Calculated properties

SrAlF<sub>6</sub> (Fm-3m, no. 225), +1.2% biaxial strain in the (001) plane | OFR2 | DOS within ~0.2 eV of E<sub>F</sub>: 1.671 states/eV per atom | E<sub>strained</sub> − E<sub>unstrained</sub>: 1.862 meV/atom | mean in-plane stress σ<sub>∥</sub> (positive = tensile): 1.603 GPa
SnHf2SiO8 (Cmmm) | LDA | calculated energy band gap: 1.97 eV
Ti3NbC (Pm-3m) | LDA | DOS within ~0.4 eV of E<sub>F</sub>: 1.077 states/eV per atom
Heusler-type Mn<sub>3</sub>Si, -3.6% uniaxial strain along [001] | HSE06 | calculated energy band gap: 0.00 eV; vs observed: unstrained Mn3Si (Fm-3m): band gap = 0 eV (metallic, no gap)
Bi<sub>2</sub>OS<sub>2</sub> (P4/nmm, no. 129), +1.5% biaxial strain in the (110) plane | rVV10 | calculated energy band gap: 0.94 eV; vs observed: Bi2OS2 (P4/nmm): optical gap = 0.99 eV (from a Tauc plot that assumes a direct transition, at an unstated temperature, by diffuse reflectance, on a powder)
La2IrNi (R3m) | HSE06+D3(BJ) | V/N: 25.5 A^3/atom
Ta<sub>2</sub>MoRh (P4/mmm, no. 123) | PET-OMat-S (machine-learned potential) | V/N: 16.5 A^3/atom
SrMgAu<sub>5</sub> (I-4m2, no. 119) | PET-MAD-S 1.6 (machine-learned potential) | ΔE<sub>f</sub>: -0.57 eV per atom